formula & space group & observed & functional & remark & result \\
\hline
KMgSb & P4/nmm & - & HSE & - & theoretical minimum direct band gap 1.89 eV; theoretical band gap with SOC 1.67 eV \\
Cu$_3$Mo$_2$O$_9$ & P$\bar{1}$ & - & HSE & - & theoretical minimum direct band gap 3.58 eV; volumetric mass density 4.43 g/cm3; E$_{hull}$ (compound itself excluded from the hull) -9 meV per atom \\
(0001) ScHfN surface & P3m1 & - & r²SCAN & - & surface energy γ 1.6 J/m² \\
Sn$_2$O$_3$ & P2$_1$/c & - & G0W0@r2SCAN (with r2SCAN's spin-orbit coupling added) & - & theoretical spin-orbit-corrected G0W0 minimum direct gap 3.25 eV; theoretical G0W0+SOC direct–fundamental gap difference 0.02 eV \\
(210) A15 Mo$_3$Sn surface & - & - & GGA-PBEsol & - & work function 4.4 eV \\
Ruddlesden–Popper Ba$_3$Sn$_2$O$_7$ & - & - & HSE & - & theoretical minimum direct band gap 3.87 eV; theoretical band gap with SOC 3.54 eV \\
(110) chalcopyrite MgSnAs$_2$ surface & - & - & the study of adsorption in HSE06+D4 (starting from r2SCAN+rVV10's structures) & - & energy change on hydrogen adsorption using the HSE06 hybrid functional with Grimme's D4 dispersion -0.11 eV \\
B2 YMg & Pm$\bar{3}$m & volume = 27.20 Å³/atom (diffraction) & r²SCAN & - & mean atomic volume 28 Å^3/atom \\
forsterite (Mg$_2$SiO$_4$) & - & band gap = 8.7 eV (forsterite, 300 K, normal-incidence specular reflectance) & HSEsol & - & theoretical E$_g$ 6.7 eV \\
(010) Zr$_2$Ni$_2$Pb surface & Cmmm & - & r²SCAN & - & r²SCAN adsorption energy of OH -1.85 eV; r²SCAN ΔE$_{ads}$(Cl) -2.36 eV; r²SCAN adsorption energy difference ΔE_Cl − ΔE_OH -0.51 eV \\
KCu$_{11}$(PO$_4$)$_4$ & Cm & - & r2SCANh & - & mean atomic volume 13 Å^3/atom \\
(120) AsN$_9$ surface & P2$_1$/c & - & r2SCAN+rVV10 & - & surface energy γ 0.2 J/m² \\
(102) AgZn$_2$InTe$_4$ surface & I$\bar{4}$2m & - & the study of adsorption in HSE06 (starting from r2SCAN+rVV10's structures) & - & HSE06 adsorption energy of CO -0.18 eV \\
LiMg6RhBe8Si16P32 & P1 & - & r²SCAN & - & volumetric mass density 2.48 g/cm3; cohesive energy per atom 4.01 eV atom⁻¹ \\
(001) LaRu$_2$Al$_2$B surface & P4/mmm & - & r²SCAN & - & work function 2.5 eV \\
ordered ZnSe$_{0.75}$S$_{0.25}$ & R3m & - & QSGW with the vertex & - & quasiparticle band gap from QSGW including vertex corrections 3.13 eV; smallest direct gap in vertex-corrected quasiparticle self-consistent GW 3.13 eV \\
Mg2Pt3In & P4/mmm & - & r2SCAN+rVV10 & with most of the surface rearranged & weighted surface energy γ̄ (Wulff shape) 1.371 J/m²; proportion of the equilibrium particle surface occupied by the dominant facet type 71 %; flatness of the equilibrium crystal shape 1.13; degree of elongation of the equilibrium particle shape 1; Wulff shape sphericity Ψ 0.92; nanoparticle formation energy (size 5 nm) -0.568 eV atom⁻¹ \\
SrMg4Ag2 & P42/mnm & - & r²SCAN & - & E$_{form}$ -0.2 eV atom⁻¹ \\
Os$_2$Ge & Pnma & - & r²SCAN & - & magnetic moment per atom 0.0 μB/atom \\
Hf$_3$CSb & Cmcm & - & r²SCAN & - & E$_{form}$ -0.8 eV atom⁻¹ \\
c-BN & - & - & r²SCAN & - & magnetic moment per atom 0.0 μB/atom \\
Mg$_2$Ru$_3$O$_8$ & C2/m & - & r2SCAN+U & - & maximum local magnetic moment 1.24 μ_B; saturation magnetization 0.00 T; lowest energy among non-FM spin configurations, referenced to FM -21 meV per magnetic atom \\
Ba3Hg2O & Cmcm & - & r2SCAN+rVV10 & - & maximum local magnetic moment 0.13 μ_B; saturation magnetization 0.00 T; abs(P(E$_F$)) 0.00 %; lowest energy among non-FM spin configurations, referenced to FM -9 meV per magnetic atom \\
(010) SrLa$_{17}$Sc$_6$O$_{36}$ surface & P1 & - & r²SCAN & - & surface energy γ 1.1 J/m² \\